According to SCAN+rVV10, GeSi5C5Sn (P2, monoclinic) has a theoretical largest energy gap near the Fermi level of 0.254 eV and a theoretical electronic gap between occupied and empty levels of 0.254 eV. According to r2SCAN+rVV10, TiSnTe4 (Cmc2_1, orthorhombic) has an a of 3.980 Å, a unit cell dimension b of 16.27 Å, a c of 11.28 Å, a mass per unit volume of 6.156 g/cm3, an average nearest-neighbor distance ⟨d_NN⟩ of 2.804 Å and a mean separation ⟨d⟩ between titanium and its 8 closest neighbors of 2.922 Å. At the DFT-HSE06 level, Mg4Ag5Sn(110) (P4/mmm, tetragonal) (7.2 Å thick film) shows a theoretical energy band gap of 0.00 eV. According to HSEsol, CsYbI3(001) (Pnma, orthorhombic) (12.5 Å thick film) (remark: 4f levels left out) has an E_vac − E_VBM of 6.92 eV. At the DFT-r2SCAN level, Hg incorporated on the Ga sublattice in Y2ScGa2 (P4/mbm, tetragonal) (substitution level 1/12) shows an average DOS within approximately ±0.4 eV of the Fermi level of 0.912 states/eV per atom. According to EAM (force field), Fe3Pt4Ni2(100) (C2/m, monoclinic) (15.7 Å thick film) has an E_surf of 2.60 J m⁻². At the mBEEF level, Co2AgAl3 (P4/mmm) shows an atomic volume of 12.7 Å3/atom. At the PET-MAD-S 1.6 (machine-learned potential) level, F incorporated on the S sublattice (next to 6 Hf) in HfZrCS (P-6m2, hexagonal) (substitution level 1/8) shows a substitution energy of -0.43 eV. At the DFT-r2SCAN level, InGa3N3As (Cm) shows an average DOS within approximately ±0.2 eV of the Fermi level of 0.050 states/eV per atom. At the DFT-r2SCAN level, In5BN3P3 (P3m1, trigonal) shows an enthalpy of formation of -0.04 eV/atom. According to DFT-HSE06, Y2SnS (I4_1/amd, tetragonal) has a theoretical energy band gap of 0.00 eV. At the mBEEF level, the (100) surface of AgSbS (Pnma) (12.3 Å film) shows a CBM depth below vacuum of 4.39 eV. At the DFT-r2SCAN level, Ti3Te4 (C2/m, monoclinic) shows an a of 14.37 Å, a unit cell dimension b of 3.844 Å, a c of 7.089 Å, a mass per unit volume of 6.375 g/cm3, an average nearest-neighbor distance ⟨d_NN⟩ of 2.752 Å and a β (conventional cell) of 119.5 deg. At the HSE06+D3(BJ) level, Sb incorporated on the Te sublattice (site 2 of 3) in Mo4S2Se3Te3 (P1, triclinic) (substitution level 1/6) shows a theoretical largest energy gap near the Fermi level of 0.551 eV and a theoretical electronic gap between occupied and empty levels of 0.000 eV. At the DFT-PBEsol level, O substituting for N (site 4 of 4) in ZrTi2N3 (P-3m1) (1 in 24) shows a substitution energy of -1.52 eV. According to rVV10, a sheet of Sn3Se3S (P21/m) (1 layer) has a cleaving energy of 0.62 J m⁻². At the PET-OMat-S (machine-learned potential) level, MgZnS2 (Pnma) shows an enthalpy of formation of -1.04 eV/atom. At the DFT-PBEsol level, full-Heusler TiMn2Al shows an atomic volume of 12.7 Å3/atom. At the PET-MAD-S 1.6 (machine-learned potential) level, VB3 (R-3m, rhombohedral) (remark: without LO-TO splitting) shows a highest-frequency Γ mode without LO–TO splitting of 975 cm-1. At the DFT-r2SCAN level, a neutral Au vacancy in Ba2AgAuAs2 (P-6m2, hexagonal) (24-atom supercell, elemental reference states) shows a ΔE_f of 0.90 eV. At the HSE12 level, Pb incorporated on the Ga sublattice in Mg2RhGa (P6_3/mmc, hexagonal) (substitution level 1/8) shows an average DOS within approximately ±0.4 eV of the Fermi level of 0.428 states/eV per atom. At the DFT-r2SCAN level, PdNi7 (R-3m) shows an atomic volume of 11.2 Å3/atom. At the DFT-PBEsol level, Ba2Si3O8(100) (P2_1/c, monoclinic) (12.4 Å thick film) shows a CBM depth below vacuum of 1.46 eV. According to DFT-r2SCAN, SrPb4SeS4 (Imm2, orthorhombic) has an atomic volume of 27.5 Å3/atom. At the DFT-r2SCAN level, Ga incorporated on the Zn sublattice in CdZnGeSe4 (I-4, tetragonal) (substitution level 1/5) shows an a of 5.556 Å, a c of 11.80 Å, an average distance from the dopant site to its 4 nearest neighbors of 2.451 Å and an atomic volume change ΔΩ/Ω_0 of 1.130 %. At the DFT-HSE06 level, Rb2CdZn2O4(110) (C2/m, monoclinic) (13.1 Å thick film) (remark: doubtful: the cells may differ in a second way, such as a distortion that only some of them made, so their differences needn't come from the stated change) shows a theoretical energy band gap of 2.95 eV. According to DFT-HSE06, Au4Ag2CdSn2 (Cm, monoclinic) (remark: doubtful: the cell and its end members may not have kept one structure) has a ΔH_mix relative to Au4Ag2Cd3 (C2/m) and Au4Ag2Sn3 (C2/m) of 4.166 meV/atom. At the DFT-HSE06 level, Co4PtNi8(100) (C2/m, monoclinic) (7.8 Å thick film) shows a workfunction of 4.14 eV. At the DFT-PBEsol level, neutral Ni on the Ga site in Ni5GaBi (P4/mmm, tetragonal) (28-atom supercell, elemental reference states) shows a ΔE_f of 1.69 eV. At the DFT-PBEsol level, In incorporated on the Sn sublattice in Zr5Sn3Si (P6_3/mcm, hexagonal) (substitution level 1/12) shows a substitution energy of 0.87 eV. At the DFT-PBEsol level, Pb2FeNbO6 (Fm-3m, cubic) shows an average DOS within approximately ±0.4 eV of the Fermi level of 0.184 states/eV per atom, a DOS spin polarization near E_F of 1.11 % and a maximum atom-resolved spin moment of 3.905 μ_B. Experiment gives PbFe0.5Nb0.5O3 (alloy, rhombohedral perovskite, R3) an ordered moment of 2.55 μB (polycrystal, for Fe, 4.2 K, neutron diffraction). At the PBE0-1/3 level, LiFeW2O8 (C2/c, monoclinic) (remark: not the ground state) shows a theoretical largest energy gap near the Fermi level of 5.368 eV, a theoretical electronic gap between occupied and empty levels of 5.368 eV and a maximum atom-resolved spin moment of 4.243 μ_B. Experimentally, it has an ordered moment of 4.2 μB (for Fe, give or take 0.1, the amplitude of a nearly circular cycloid, at 5 K, by neutron diffraction, on a powder).